Simulation summary

DFT (PBE) run on β-NiH finished: atomic volume = 6.4 Å3/atom
revPBE run on tetragonal ScPb2NbO6 (space group P4/mmm, no. 123), fixed LuPb2NbO6 cell finished: computed direct gap E_g,dir = 1.526 eV; vs measured: unstrained ScPb2NbO6 (alloy, Pm-3m): band gap 3.2 eV (optical absorption edge)
DFT (PBE) run on B2 PdTi finished: atomic volume = 16.0 Å3/atom; vs measured: volume 16.08 Å³/atom (diffraction)
HSE06@PBE run on beta-Ge3N4 (space group P63/m, no. 176) finished: computed direct gap E_g,dir = 3.307 eV
PET-OMat-S (machine-learned potential) run on TaNbBi2 (space group Imm2) finished: ΔH_f = 0.50 eV/atom
DFT (PBEsol) run on orthorhombic Cu2CoSnS4 (space group Fmm2, no. 42) finished: atomic volume = 18.7 Å3/atom; vs measured: Cu2CoSnS4 (I-42m): volume 19.63 Å³/atom (diffraction)
LAK run on monoclinic Ta5Pt3Si8 (space group Pm, no. 6) (remark: doubtful: it includes the strain energy of another functional's geometry) finished: ΔH_f = -0.32 eV/atom
LAK run on rhombohedral Ti4WC5 (space group R-3m, no. 166) finished: electronic density of states near the Fermi level (within about 0.2 eV) = 0.199 states/eV per atom
DFT (PBE) run on cubic TaC (space group F-43m, no. 216), at 3 gigapascals finished: atomic volume = 13.9 Å3/atom; vs measured: TaC (Fm-3m) at ambient pressure: volume 11.04 Å³/atom (diffraction)
DFT (PBEsol) run on tetragonal VNbO4 (space group P-4m2, no. 115), at 4 gigapascals finished: unit-cell parameter a = 3.404 Å, unit cell dimension c = 4.976 Å, calculated density = 5.987 g/cm^3, mean nearest-neighbour (NN) spacing = 1.961 Å, average distance from the V site to its 4 nearest neighbors = 1.968 Å
PET-OMat-S+D3(BJ) (machine-learned potential) run on monoclinic GeSi2N4 (space group P21/m, no. 11), -0.8% [010] uniaxial strain finished: strain energy = 1.003 meV/atom, uniaxial stress (tension positive) = -3.609 GPa
PET-OMat-S (machine-learned potential) run on TaNbCo4 (space group P-6m2) (remark: without LO-TO splitting) finished: highest optical phonon frequency at Γ = 357 cm-1
DFT (PBEsol) run on rhombohedral CeYLu2O6 (space group R32, no. 155) finished: magnetic moment = 0.10 μB per atom
DFT (PBEsol) run on CoRu (space group P3m1) finished: electronic density of states near the Fermi level (within about 0.2 eV) = 1.325 states/eV per atom, spin polarization near the Fermi level = -12.41 %, largest on-site spin moment = 1.515 μB
DFT (PBEsol) run on NaNiSe2 (space group C2/c), -2% biaxial strain in the (001) plane finished: first-shell Ni bond distance (max.) = 2.312 Å, lattice strain perpendicular to the (001) planes = 2.181 %
HSE06@PBE run on tetragonal MgAl2HfO6 (space group P4/mmm, no. 123) finished: computed energy band gap = 3.75 eV
DFT (r2SCAN) run on Ru7Co (space group P4/mmm) finished: electronic density of states near the Fermi level (within about 0.2 eV) = 1.092 states/eV per atom
DFT (r2SCAN) run on trigonal InAl2Sb3 (space group P3m1, no. 156) finished: G_H = 28.65 GPa, Hill Young's modulus E_H = 72.51 GPa, C11 = 94.45 GPa, C12 = 32.54 GPa, C13 = 27.02 GPa
MACE-MPA-0 (machine-learned potential) run on tetragonal Ba2ZrPbO6 (space group P4/mmm, no. 123) finished: ΔH_f = -2.60 eV/atom
DFT (PBEsol) run on CuPt-ordered InGaP2 (space group R3m, no. 160), +1% [0001] uniaxial strain finished: atomic volume = 22.8 Å3/atom
DFT (r2SCAN) run on rhombohedral TiZr2Al (space group R-3m, no. 166) finished: magnetic moment = 0.00 μB per atom
PBE+D3(BJ) run on monoclinic Ga3AlN4 (space group Cm, no. 8) finished: total energy with respect to the Pm configuration with 38% unlike-atom pairs = 0.504 meV/atom
DFT (r2SCAN) run on SnGeC2 (space group Cm), -0.5% biaxial strain in the (001) plane finished: first-shell Ge bond distance (max.) = 2.026 Å, lattice strain perpendicular to the (001) planes = 0.139 %
DFT (PBE) run on Hf6Mn8Fe8Si7 (space group R3m) finished: unit-cell parameter a = 8.134 Å, unit cell dimension c = 19.87 Å
DFT (PBE) run on HfGe3O8 (space group Immm), on the lattice of TiGe3O8 finished: orientationally averaged effective hole mass (harmonic average) = 1.523 m_0
DFT (r2SCAN) run on monoclinic SbNb2PO10 (space group Pm, no. 6) finished: calculated density = 4.271 g/cm^3, mean nearest-neighbour (NN) spacing = 1.779 Å, unit-cell parameter a = 4.739 Å, lattice constant b = 3.430 Å, unit cell dimension c = 11.94 Å, lattice angle β of the conventional cell = 92.80 degrees
PBE+U run on trigonal GdNbV4 (space group P-3m1, no. 164) finished: unit-cell parameter a = 5.163 Å, unit cell dimension c = 8.812 Å
PBE+D3(BJ) run on trigonal WMoS2Te2 (space group P3m1, no. 156) finished: atomic volume = 20.5 Å3/atom
DFT (r2SCAN) run on rhombohedral CdSnO3 (space group R32, no. 155), -1.5% equibiaxial strain in (0001) finished: atomic volume = 12.7 Å3/atom
DFT (PBE) run on tetragonal TiHf (space group P4/mmm, no. 123) (remark: doubtful: it includes the strain energy of another functional's geometry) finished: ΔE (vs. Pmm2 phase) = 82.19 meV/atom
DFT-LDA run on orthorhombic TiVO4 (space group Cmmm, no. 65), -2.4% equibiaxial strain in (100) finished: magnetic moment = 0.16 μB per atom
DFT (r2SCAN) run on vacancy-ordered double perovskite Cs2WCl6 finished: electronic density of states near the Fermi level (within about 0.2 eV) = 1.407 states/eV per atom, G_H = 6.30 GPa, Hill Young's modulus E_H = 16.19 GPa, C11 = 18.46 GPa, C12 = 9.56 GPa, C44 = 7.96 GPa